Computed values

Formula & Space group & Theory & Result & expt. \\
\hline
Heusler ScCu2Ga & - & DFT (PBE) & mean atomic volume 14.9 Å3/atom & volume = 14.59 Å³/atom (diffraction) \\
orthorhombic NaSr5Sn2Bi & Imm2 & DFT (PBE) & formation energy from the elements -0.62 eV/atom & - \\